## ordered Hf<sub>0.5</sub>Zr<sub>0.5</sub>SnN<sub>2</sub>Cl<sub>2</sub>, two-dimensional structure
GGA-PBEsol results
electron affinity: 5.62 eV

## Zn<sub>2</sub>SrSb<sub>2</sub> (10-11) surface (P-3m1, #164), 13.8 Å film
GGA-PBEsol results
electron affinity: 3.94 eV

## ZnYPO (11-20) surface (R-3m, #166), 7.7 Å film
GGA-PBE results
electron affinity: 2.48 eV

## PtS<sub>2</sub> (P-3m1, #164), two-dimensional structure, 3 layers
HSEsol results
electron affinity: 4.83 eV

## ordered Sb<sub>2</sub>Se<sub>1.5</sub>Te<sub>1.5</sub> (010) surface (C2/m, #12), 8.3 Å film
DFT-LDA results
electron affinity: 4.28 eV

## wurtzite InP (11-20) surface (P6<sub>3</sub>mc, #186), 14.7 Å film
GGA-PBE results
electron affinity: 4.18 eV
lab value: InP (F-43m): electron affinity = 4.48 eV

## Ge<sub>4</sub>H, two-dimensional structure
GGA-PBE results
electron affinity: 4.03 eV

## antifluorite SnMg<sub>2</sub> (111) surface, 3.9 Å film
GGA-PBE results
electron affinity: 3.40 eV

## orthorhombic SiP, two-dimensional structure, 1 layer
PBEsol+D3 results
electron affinity: 4.21 eV

## orthorhombic PbCl<sub>2</sub> (100) surface, 7.5 Å film
WC results
electron affinity: 2.68 eV

## α-GeSe (Pnma), sheet, 1 layer
DFT-LDA results
electron affinity: 3.69 eV
lab value: GeSe (Pnma): electron affinity = 4.27 eV (ionisation energy less the band gap)

## hexagonal GeSb<sub>2</sub>Te<sub>4</sub> (R-3m, #166), two-dimensional structure, 2 layers
HSE results
electron affinity: 4.14 eV